Calculated properties

formula  symmetry  case  functional  remark  result  measured
RbSnInCl6  P312  -  r2SCAN  -  formation enthalpy -1.51 eV per atom  -
CaLaZn  I4mm  (110) surface, 5.1 Å film  SG4  doubtful: it includes the strain energy of another functional's geometry  surface energy γ 0.78 J/m^2  -
CuAl5  #123  (101) surface plane, thickness t = 5.4 Å  r2SCAN  -  WF 4.23 eV  -
In3Al2PSb4  #8  substitutional Si impurity at the In site (site 2 of 3), 1 out of 9  HSE06  -  calculated largest energy gap near the Fermi level 0.743 eV; calculated HOMO-LUMO energy gap ΔEHL 0.000 eV  -
Ta5Nb4Ru  #123  (110) surface plane, thickness t = 9.1 Å  r2SCAN  -  surface energy γ 2.45 J/m^2  -
LuAuSi  #187  (11-20) surface plane, thickness t = 4.3 Å  HSE06  doubtful: it includes the strain energy of another functional's geometry  surface energy γ 1.51 J/m^2  -
Al5As2Sb3  #8  neutral Al vacancy (site 5 of 5), 70 atoms/cell  HSE06  -  calculated largest energy gap near the Fermi level 0.901 eV; calculated HOMO-LUMO energy gap ΔEHL 0.000 eV  -
HfPd2Cu  #59  (100) surface plane, thickness t = 9.1 Å  PBEsol  -  surface energy γ 1.83 J/m^2  -
C11b Cr2Al  -  substitutional Re impurity at the Cr site, 1 out of 18  PBEsol+DMFT  -  maximum long-time d-shell magnetic moment in the paramagnetic phase 0.294 μB; max. instantaneous d moment 1.961 μB  -
Au3In4Sn2  #119  neutral C interstitial defect, 45-atom cell, μi = μi(pure element)  PET-MAD-S 1.6 (machine-learned potential)  -  E_form 3.52 eV  -
Hf5GaSb3  #193  substitutional Al impurity at the Ga site, 1 out of 4  OFR2  -  average DOS within approximately ±0.4 eV of the Fermi level 0.413 states/eV per atom  -
Pb4SnS5  #12  (110) surface plane, thickness t = 7.8 Å  HSE06  -  calculated bandgap energy 1.79 eV  bulk Pb0.8Sn0.2S (alloy, Pnma): band gap 1.22 eV (295 K, diffuse reflectance)
CsIBr2  #166  (11-20) surface plane, thickness t = 16.1 Å  PBEsol  -  ionization energy 5.77 eV  -
Pd2In3  P-3m1  As substituting for In (6-fold site), 1 in 18  HSE06  -  average DOS within approximately ±0.4 eV of the Fermi level 0.266 states/eV per atom  -
Mg3ZnAl3Ge2  #157  neutral Al vacancy, 27 atoms/cell  EV93  -  average DOS within approximately ±0.4 eV of the Fermi level 0.292 states/eV per atom  -
YCu3Al2  #65  substitutional Lu impurity at the Y site, 1 out of 6  PBEsol  -  average DOS within approximately ±0.4 eV of the Fermi level 0.394 states/eV per atom  -
Y3Sc2  #166  -  PBEsol  -  average DOS within approximately ±0.2 eV of the Fermi level 1.499 states/eV per atom; Voigt–Reuss–Hill shear modulus 25.62 GPa; Young's modulus E in the Hill approximation 64.64 GPa; elastic modulus C11 85.81 GPa; elastic modulus C12 27.73 GPa; elastic modulus C13 22.19 GPa  -
ZrNi2Si2  #139  substitutional Hf impurity at the Zr site, 1 out of 5  PBEsol  -  energy of substitution 0.35 eV  -
MoAlN2  #156  (11-20) surface plane, thickness t = 6.0 Å  r2SCAN  -  ionization energy 3.82 eV  -
Y3RhAl3Sn2  P31m  -  r2SCAN  -  unit-cell edge length a 7.220 Å; cell parameter along the c axis 4.341 Å  -
VNi  -  (110) film, about 9 Å thick ({100} on the underlying cubic axes), with Pd for the outermost Ni  HSE06  -  calculated bandgap energy 0.00 eV  -
BaRu2BP  #107  -  PET-OMAD-S (machine-learned potential)  -  minimum optical phonon frequency ω_min at the Γ point (imaginary modes negative) 82.47 1/cm  -
CaSi3  #139  substitutional Sc impurity at the Ca site (17-fold site), 1 out of 16  r2SCAN  -  average DOS within approximately ±0.4 eV of the Fermi level 0.319 states/eV per atom  -
pyrite-type IrO2  -  substitutional Pd impurity at the Ir site, 1 out of 16  r2SCAN  -  energy of substitution 1.15 eV  -
Ni2ZnAl2  #164  -  SCAN+rVV10  -  average DOS within approximately ±0.4 eV of the Fermi level 0.414 states/eV per atom  -
Pb3Sn2S4Se  I4mm  (110) surface, 11.7 Å film  HSE06  -  E_vac − E_CBM 3.03 eV  -
La3Ru2Cu4  #12  -  PET-MAD-S 1.6 (machine-learned potential)  -  formation enthalpy -0.11 eV per atom  -
TiMnTe8  #89  -  HSE06  doubtful: it includes the strain energy of another functional's geometry  energy of mixing ΔE_mix (reference states: TiTe4 and MnTe4, both in space group P4/mcc) 14.15 meV per atom  -
PbSn2Te3  #71  (010) surface plane, thickness t = 12.7 Å  SCAN+rVV10  -  ionization energy 4.27 eV  -
MnAsSe4  #2  -  LDA  -  magnetization M 0.38 μ_B/atom  -
La5YC3Se3  Cm  -  HSE06  -  formation enthalpy -1.20 eV per atom  -
HgHI  P1  -  HSEsol  -  calculated min. direct gap 2.332 eV  -